formula & space group & method & volume [Å³/atom] & experimental value \\
\hline
Zn$_{2}$Mn$_{3}$RuO$_{8}$ & P$\bar{1}$ & r²SCAN & 10.7 & - \\
La$_{2}$FeVO$_{6}$ & P2$_{1}$/c & r²SCAN+U & 12.2 & - \\
In2SnTe4 & I-4 & r²SCAN+rVV10 & 35.3 & - \\
CsFeTiO$_{4}$ & Ima2 & r²SCAN & 19.5 & - \\
CuCrO$_{2}$ & R$\bar{3}$m & r²SCAN+U & 10.9 & volume 10.91 Å³/atom (diffraction) \\
Ba$_{4}$Fe$_{4}$O$_{11}$ & Amm2 & r²SCAN+U & 14.2 & - \\
Ag$_{2}$CuO$_{4}$ & P4/m & r²SCAN & 14.6 & - \\
cubic CoO & Fm$\bar{3}$m & HSE & 9.6 & volume 9.65 Å³/atom (diffraction) \\